Computed values

[GW (G0W0@r2SCAN)] BaBe3O4 [P6322]: calculated band gap Eg = 6.73 eV
[r²SCAN] Rb2ZnSi2O6 [C2221]: net spin moment = 0.00 μB/atom
[r²SCAN] LuNiSi3 [Cmmm], (100)-oriented surface, no spin: workfunction = 4.44 eV
[r²SCAN] LiScS2 [R-3m], (0001)-oriented surface: surface formation energy = 0.46 J m⁻²
[r²SCAN] Sr9Ti8GeO27 [R-3]: heat of formation = -3.35 eV per atom
[r²SCAN] LaAuSi [I41md]: D_calc = 8.62 g/cc, E_hull (compound itself excluded from the hull) = 18 meV atom⁻¹, cohesive energy Ec = 4.92 eV per atom, DOS(EF) = 0.67 per eV per atom
[VASP (PBEsol)] CuAlO2, doped with 10^17.6 cm⁻³ Mg, grown at 1100 °C with anion share 1 and copper share 0 and 10^−0.5 bar of hydrogen, annealed at 550 °C (remark: hydrogen from H2 or its compound with the anion, whichever gives it the lower chemical potential; in holes, at the solubility limit): log10 of the doping limit per cubic centimeter = 20.83
[r²SCAN] Rh2TiSn [I4/mmm]: heat of formation = -0.78 eV per atom
[the study of a defect (r2SCAN, against HSE06's band edges)] RbBa3(N3)Te3 [P2/m], interstitial hydrogen atom: E_form (mid-gap Fermi level, growth conditions favoring the defect) = 1.75 eV, defect formation energy of interstitial hydrogen in the +1 charge state for EF at the top of the valence band = 0.73 eV
[HSE06+D3] PbCuOBr [P4/nmm]: volume = 20.2 Å³/atom
[our DFT code (r2SCAN)] 4H-SiC grown at T = 1200 °C with anion share 1 and doped with Al to 10^17.9 cm^-3: decimal logarithm of the hole number density per cubic centimetre = 17.38, chemical potential excess over saturation = -0.817 eV
[PET-MAD, by classical dynamics] NaAlF4 [C2/m], element: Na, temperature: 600, vacancies: 2 (remark: an upper limit): base-10 logarithm of the sodium tracer diffusivity D* (or its upper bound) at 600 K and 2% vacancies on the Na sublattice, by MD using a universal MLIP = -5.45 cm²/s, log₁₀ σ_Na (ionic, 600 K, 2% of Na sites vacant, universal-potential MD, value or upper limit) = -0.87 S/cm
[VASP (RPBE)] Ag3Pd on Pd(111) at 0 °C: d-band centroid = -3.47 eV, energy of the most favorable exchange with the second layer = 0.11 eV, ΔE_ads(CO) = -1.21 eV, frequency of the M–CO stretching mode for atop-bound CO = 435 cm⁻¹, θ_CO = 0.25 ML
[DD-r2SCANH] Be3HCO3(OH) [P1]: calculated band gap Eg = 8.92 eV
[GGA-PBE] Ba2La2Rh7 [P-3m1]: D_calc = 8.52 g/cc, E_hull (compound itself excluded from the hull) = 56 meV atom⁻¹, cohesive energy Ec = 5.12 eV per atom, DOS(EF) = 0.94 per eV per atom
[GGA-PBE] La2AgAu [Fm-3m], (110)-oriented surface: surface formation energy = 0.71 J m⁻²
[r²SCAN] Ce2NiCu [Fm-3m]: volume = 21.4 Å³/atom
[the learned potential PET-MAD, at its own relaxed structure and not DFT's] ScIrZn [Pnma]: V0 (MLIP-relaxed structure) = 16.83 Å³/atom, formation energy ΔEf with structures relaxed and evaluated by a machine-learned interatomic potential = -0.751 eV per atom, ΔE_MLIP vs. competing phases (all phases MLIP-relaxed) = 43 meV atom⁻¹
[r2SCAN+rVV10] ordered Cd0.6Zn0.4S [C2]: D_calc = 4.63 g/cc, E_hull (compound itself excluded from the hull) = 8 meV atom⁻¹, cohesive energy Ec = 3.13 eV per atom
[LDA] scheelite-type HfSiO4 [I41/a]: D_calc = 7.95 g/cc; vs experiment: density = 7.76 g/cm³ (scheelite type)
[r²SCAN] Fe2AsS3 [P21]: D_calc = 5.54 g/cc, E_hull (compound itself excluded from the hull) = 75 meV atom⁻¹, cohesive energy Ec = 3.88 eV per atom
[r2SCAN+rVV10] Sr2ThC6 [P21/c]: volume = 17.8 Å³/atom
[r²SCAN] ZrCu2Zn [Fm-3m], (100)-oriented surface: surface formation energy = 2.03 J m⁻²
[r2SCAN, against HSE06's band edges] Li4NCl [R-3m], carbon at the nitrogen position: depth of the deepest CTL from the closest band edge = 1.12 eV, donor CTL below the CB minimum = 2.12 eV, height of the impurity acceptor level above the valence-band edge = 1.72 eV
[GGA-PBE] Li3Pt2 [R-3m], (10-11)-oriented surface (remark: perhaps lowered by a distortion): surface formation energy = 0.72 J m⁻²
[our DFT code (r2SCAN)] CuAlO2 doped with magnesium (10^20.3 atoms/cm³) and silver (10^16 atoms/cm³) at a growth temperature of 1100 °C, an anion share of 1 and a copper share of 0.9: decimal logarithm of the hole number density per cubic centimetre = 19.46, log₁₀ of the charge carried by compensating defects in e per cm³ = 14.6, chemical potential excess over saturation = -0.563 eV
[r²SCAN] half-Heusler TiNiSn: volume = 17.2 Å³/atom; vs experiment: volume = 17.44 Å³/atom (diffraction)
[HSE] dolomite-type BaTi(BO3)2 [R-3]: calculated smallest valence-to-conduction band separation at the same k-point = 4.24 eV
[PBEsol barriers and modes in the five-frequency model] Hf in Cu at 400 °C and −0.5 GPa (remark: positive pressure is hydrostatic tension): log base 10 of the solute diffusivity in square centimeters per second = -15.34
[HSE] Tl4Al2O5 [C2]: calculated band gap Eg = 2.16 eV
[r²SCAN] SrSm2S2F4 [P4/nmm]: heat of formation = -3.55 eV per atom
[RPBE] Pd2Ag4Au3 [C2/m], (001)-oriented surface: RPBE adsorption energy of O = 2.46 eV, RPBE-calculated adsorption energy E_ads for OOH = 4.33 eV, O adsorption energy minus OOH adsorption energy (RPBE) = -1.87 eV